Calculations on SnSi2 (I-4m2) (-0.8% biaxial strain in the (110) plane) with DFT-r2SCAN yield a min. optical phonon freq. at Γ (imag. as negative) of 68.45 cm⁻¹.

Calculations on B3GaN2P2 (Imm2) (ε_biax = +1.6% in the (010) plane, all other strains zero) with PBE0 yield a calculated band gap of 2.9 eV.

With DFT-PBEsol, we obtain for epsilon-Ag3Sn (Pmmn) ((001) biaxial strain, ε = +2.4%) (remark: doubtful) a strain energy per atom of 7.650 meV/atom.

With PBE+D3(BJ), we obtain for demicheleite-(Br) (BiSBr) (Pnma) (-4.5% biaxial strain in the (100) plane, other dimensions held) a min. optical phonon freq. at Γ (imag. as negative) of 36.34 cm⁻¹, a mean electronic dielectric constant ε_∞ of 9.813 and a zero-frequency electronic refractive index (directional average) of 3.133.

With DFT-PBEsol, we obtain for Fe4LaSi4Ta (C2/m) (remark: doubtful: it includes the strain energy of another functional's geometry) an enthalpy of formation of -0.5 eV atom⁻¹.

With DFT (LDA), we obtain for Ga2InN3 (I-4m2) (+2% [001] uniaxial strain) an electron effective mass of 0.09 m0.

With rev-vdW-DF2, we obtain for AsIPb2 (Amm2) (under 2 GPa) a longest Pb–neighbour distance in the first coordination sphere of 3.263 Å and a volumetric strain of -6.355 %.

With DFT-PBEsol, we obtain for pyrolusite (MnO2) a density of states at the Fermi level of 0.229 states/eV per atom and a max. atomic spin moment m_s of 2.133 μB. When it is measured, the ordered moment is 2.34 μB (for Mn).

Calculations on a sheet of HfPtSSe3 (+2% biaxial strain in its plane) with DFT-PBE yield a calculated band gap of 0.7 eV.

Calculations on AlO6Sr2Ta (P4/mmm) ((001) biaxial strain, ε = -1%) with DFT-PBEsol yield a strain energy per atom of 3.367 meV/atom and a mean in-plane normal stress in the tension-positive convention of -4.302 GPa.

Calculations on Ag2ZnSnS4 (I-4) with r²SCAN+D3(BJ)-ATM yield an enthalpy of formation of -0.5 eV atom⁻¹.

Calculations on Al5InP6 (P31m) with DFT-r2SCAN yield an enthalpy of formation of -0.7 eV atom⁻¹.

Calculations on In3N8Sc2Y3 (Cm) ((010) biaxial strain, ε = +1%) with DFT-PBEsol yield a cell volume per atom of 13 Å^3/atom.

Calculations on HfN2Zr (P4/nmm) with DFT-PBE yield a cell volume per atom of 12 Å^3/atom.

Calculations on FeNi6Pt (Cmcm) ((010) biaxial strain, ε = +0.75%) with DFT-PBEsol yield a lattice parameter a of 7.157 Å, a b lattice parameter of 9.968 Å, a c lattice constant of 5.058 Å, a density of 11.10 g/cm3, an average nearest-neighbor distance of 2.469 Å and a minimum first-shell coordination distance d_min of Fe of 2.438 Å.

With PET-OMat-S (machine-learned potential), we obtain for HfNiSi2 (Pmn21) ((001) biaxial strain, ε = +2.25%) a cell volume per atom of 15 Å^3/atom.

Calculations on Pb2SSe (P4/mmm) with CHGNet 0.3.0 (machine-learned potential) yield a cell volume per atom of 29 Å^3/atom.

Calculations on alumotantite (AlO4Ta) with DFT (LDA) yield a calculated smallest direct gap of 3.051 eV.

Calculations on PtSSe (C2/m) with PBE+D3(BJ) (remark: doubtful) yield a mean density of states in a window of roughly ±0.2 eV centred on E_F of 0.139 states/eV per atom.

With DFT-PBE, we obtain for HgO4S (F-43m) (under 2 GPa) a lattice parameter a of 8.405 Å, a density of 3.318 g/cm3, an average nearest-neighbor distance of 1.588 Å, a minimum first-shell coordination distance d_min of Hg of 2.167 Å, a longest Hg–neighbour distance in the first coordination sphere of 2.167 Å and a volumetric strain of -3.491 %. Measurements on HgO4S (orthorhombic, Pmn21) at ambient pressure find a density of 6.47 g/cm³ (298 K).

Calculations on InScO3 (P63/mmc) (-0.75% biaxial strain in the (0001) plane) with rev-vdW-DF2 (remark: doubtful) yield a hole effective mass (harmonic mean over directions) of 0.723 m0.

Calculations on HfO4Te (Cmmm) with DFT-PBE (remark: doubtful) yield an average nearest-neighbor distance of 2.116 Å and an average Hf-site bond length (6 nearest neighbors) of 2.106 Å.

With SevenNet-0 (machine-learned potential), we obtain for Hf3O8Zr (Pmm2) a cell volume per atom of 11 Å^3/atom.

With GLLB-SC, we obtain for GeSi3 (P2/m) (-0.5% [100] uniaxial strain) a calculated smallest direct gap of 0.704 eV.